{"compound": "cubic AgNaS", "space_group": "No. 216", "method": "DFT-LDA", "volume [Å³ per atom]": 18.9}
{"compound": "hexagonal zinc(II) selenide", "space_group": "No. 194", "measured": "ZnSe (F-43m): volume 22.55 Å³/atom (diffraction)", "method": "rSCAN", "volume [Å³ per atom]": 18.9}
{"compound": "monoclinic MoSe₄W", "space_group": "No. 8", "method": "rVV10", "volume [Å³ per atom]": 21.3}
{"compound": "MgPt2Ga", "space_group": "P4/mmm", "method": "r2SCAN meta-GGA", "volume [Å³ per atom]": 14.9}
{"compound": "cubic platinum diantimonide", "space_group": "No. 225", "measured": "PtSb2 (Pa-3): volume 22.28 Å³/atom (diffraction)", "method": "r2SCAN meta-GGA", "volume [Å³ per atom]": 23.9}
{"compound": "tetragonal CsLiS₂Zn", "space_group": "No. 119", "method": "PET-OMAD-S (machine-learned potential)", "volume [Å³ per atom]": 22.1}
{"compound": "monoclinic C₃Sc₂Ti₄", "space_group": "No. 12", "method": "DFT-LDA", "volume [Å³ per atom]": 13.7}
{"compound": "rhombohedral Co₂Cu₃NiSn₆", "space_group": "No. 148", "method": "PET-OMAD-S (machine-learned potential)", "volume [Å³ per atom]": 17.3}
{"compound": "monoclinic As₂Ga₂InN", "space_group": "No. 8", "method": "PET-OMat-S (machine-learned potential)", "volume [Å³ per atom]": 20.6}
{"compound": "Tl2PbCl6", "space_group": "P-3m1", "method": "r2SCAN+rVV10", "remark": "doubtful: it relaxed to a cell whose proportions differ from the given one's by over 8%", "volume [Å³ per atom]": 27.4}
{"compound": "tetragonal Hg₄MgO₅", "space_group": "No. 87", "method": "N12", "volume [Å³ per atom]": 13.8}
{"compound": "monoclinic Se₂Te", "space_group": "No. 12", "system": "-3% biaxial strain parallel to (100)", "method": "rev-vdW-DF2", "volume [Å³ per atom]": 30.7}
{"compound": "rhombohedral AlNaO₆Pb₂", "space_group": "No. 146", "method": "DFT (PBEsol)", "volume [Å³ per atom]": 12.3}
{"compound": "tetragonal InMgZr₂", "space_group": "No. 139", "method": "r2SCAN+SOC", "volume [Å³ per atom]": 21.8}
{"compound": "LiSc2In", "space_group": "Cmcm", "method": "HSEsol", "volume [Å³ per atom]": 21.0}
{"compound": "cubic Ag₄BiSn", "space_group": "No. 216", "method": "HISS", "volume [Å³ per atom]": 21.4}
{"compound": "monoclinic Fe₂OsP₈Ru", "space_group": "No. 12", "system": "-1% [001] uniaxial strain", "method": "HSE06 hybrid DFT", "volume [Å³ per atom]": 13.3}
{"compound": "monoclinic Ga₃N₂Sb", "space_group": "No. 8", "method": "r2SCAN meta-GGA", "volume [Å³ per atom]": 16.2}
{"compound": "CaCuO2", "space_group": "P4/mmm", "system": "-1.5% uniaxial strain along [110]", "method": "PET-MAD-S 1.6 (machine-learned potential)", "volume [Å³ per atom]": 11.5}
{"compound": "L12 Ir₃Ta", "system": "at 2 gigapascals", "measured": "Ir3Ta (Pm-3m) at ambient pressure: volume 14.67 Å³/atom (diffraction)", "method": "HSE12", "volume [Å³ per atom]": 14.5}
{"compound": "CuGaSeTe", "space_group": "I212121", "method": "HISS", "volume [Å³ per atom]": 24.5}
{"compound": "tetragonal CN₂Nb₂Ti", "space_group": "No. 139", "method": "HISS", "volume [Å³ per atom]": 10.4}
{"compound": "corundum-type titanium sesquioxide", "measured": "volume 10.44 Å³/atom (diffraction)", "method": "r2SCAN+rVV10", "volume [Å³ per atom]": 10.2}
{"compound": "Be6S5O", "space_group": "P31m", "system": "+0.8% biaxial strain in the (0001) plane", "method": "r2SCAN meta-GGA", "volume [Å³ per atom]": 13.1}